compound, space group, case, theory, remark, result, measured
Zr3Ni4Si2 (10-10) surface, No. 189, 16.3 Å film, r2SCAN+rVV10, -, mean density of states in a window of roughly ±0.2 eV centred on EF 0.900 states/eV per atom, -
Sr3Cu4As4, No. 164, -, DFT-r2SCAN, -, lattice parameter a 4.173 Å; cell parameter along the c axis 15.73 Å, -
Ta5Mo3, No. 12, -, DFT-HSE06, -, theoretical VBM–CBM gap 0.00 eV, -
MgScTi4Co6, No. 139, -, DFT-PBEsol, -, magnetic moment per atom 0.16 μB/atom, -
FeCoNi3, No. 160, -, DFT (LDA), -, magnetic moment per atom 1.16 μB/atom, -
Ca6Mg5Al (001) surface, No. 71, 8.2 Å film, PBEsol+D3(BJ), -, theoretical VBM–CBM gap 0.00 eV, -
ordered CdS0.5Te0.5 (100) surface, No. 31, 13.1 Å film, BLYP+D3, -, VBM depth below vacuum 5.24 eV, -
HfTa4C5, No. 139, -, DFT-r2SCAN, -, volume 11.4 Å³ per atom, -
CuHg2InS4, Pmn21, "Si substituting for In, 1 in 4", DFT-HSE06, -, theoretical largest gap near EF 0.768 eV; theoretical E_gap (HOMO-LUMO) 0.000 eV, -
HfZr2Ti2N5, No. 107, "neutral titanium vacancy (site 1 of 2), 50-atom cell", DFT-r2SCAN, -, average outward displacement of the defect's nearest neighbors 0.130 Å; maximum host-atom displacement Δr_max 0.147 Å, -
YMoN3 (110) surface, No. 11, 6.0 Å film, DFT (LDA), -, VBM depth below vacuum 5.84 eV, -
Ni5Al, -, "slab model of the (010) surface, about 11 Å thick ({110} on the underlying cubic axes), with Co for the outermost Ni", DFT-PBEsol, -, work function Φ 4.47 eV, -
CsRb2TaS2Se2, Fmm2, -, DFT-PBEsol, -, volume 34.7 Å³ per atom, -
FeCo4Pt, -, "slab model of the (10-10) surface, about 10 Å thick, with Mn for the outermost Co", DFT-HSE06, -, theoretical VBM–CBM gap 0.00 eV, -
CsHg2GaSe4 (010) surface, No. 23, 12.4 Å film, DFT-r2SCAN, -, theoretical VBM–CBM gap 1.96 eV, -
ZrTaAlC, Imm2, -, DFT-HSE06, -, theoretical VBM–CBM gap 0.00 eV, -
chalcopyrite AgAlS2, -, "tin on the silver site, 1 in 8", DFT (LDA), doubtful, net magnetic moment of the simulation cell (spin only) 0.299 μB; largest single-site spin moment (m_max) 0.163 μB, -
Pd3V2S8, No. 164, "ultrathin sheet, 1 layer", r2SCAN+D3(BJ)-ATM, -, enthalpy of formation -0.65 eV per atom, -
TiAu2, No. 139, -, r2SCAN+SOC, -, mean density of states in a window of roughly ±0.4 eV centred on EF 0.525 states/eV per atom; largest single-site spin moment (m_max) 0.429 μB; largest single-atom μ_orb (magnitude) 0.053 μB, -
GeAs5, No. 12, -, PBEsol+D3(BJ), doubtful: it includes the strain energy of another functional's geometry, ΔE_mix vs. R-3m Ge and R-3m As -19.64 meV/atom, -
Hf2TlC MAX phase, -, -, MS-PBEl, doubtful: it includes the strain energy of another functional's geometry, enthalpy of formation -0.70 eV per atom, -
MnSb2, No. 205, -, DFT-r2SCAN, -, mean density of states in a window of roughly ±0.4 eV centred on EF 0.373 states/eV per atom; spin polarization P close to the Fermi level 12.28 %; Hill shear modulus 28.56 GPa; isotropic Young's modulus in the Voigt–Reuss–Hill (VRH) scheme 73.97 GPa; elastic stiffness c11 112.0 GPa; elastic stiffness c12 34.27 GPa, -
AgSnCrSe3 (010) surface, No. 63, 21.5 Å film, DFT-PBEsol, -, specific surface energy 0.28 J/m^2, -
LaAuCuGa2, No. 129, -, DFT-r2SCAN, -, lattice parameter a 4.356 Å; cell parameter along the c axis 10.24 Å; ρ_calc 9.204 g/cc; avg. NN distance rNN 2.650 Å; minimum atomic pair distance r_min 2.412 Å, -
Ca3Ag2Al7, No. 166, -, r2SCAN+rVV10, doubtful: it includes the strain energy of another functional's geometry, enthalpy of formation -0.33 eV per atom, -
GeSi2C2Sn, No. 186, "neutral germanium vacancy, 36-atom cell, from the pure elements", DFT-HSE06, doubtful: it includes the strain energy of another functional's geometry, formation energy E_f 0.65 eV, -
TiTaMoCo (110) surface, No. 216, 4.3 Å film, SevenNet-0 (machine-learned potential), -, specific surface energy 2.08 J/m^2, -
URu2Si2, No. 139, -, DFT-PBEsol, not the ground state, volume 15.9 Å³ per atom, volume = 17.16 Å³/atom (diffraction)
ZnTe (110) surface, No. 216, 12.8 Å film, DFT (LDA), -, conduction band minimum below the vacuum level 3.41 eV, ZnTe (F-43m): electron affinity = 3.5 eV (approximate value)
Al6Ge5, No. 167, -, DFT-PBEsol, -, theoretical largest gap near EF 0.374 eV; theoretical E_gap (HOMO-LUMO) 0.374 eV, -
CoTeI, No. 11, "ultrathin sheet, 1 layer", SCAN, -, VBM depth below vacuum 5.14 eV, -
RuNi3Si8, No. 69, "gallium on the silicon site, 1 in 16", DFT-r2SCAN, -, mean density of states in a window of roughly ±0.4 eV centred on EF 0.234 states/eV per atom, -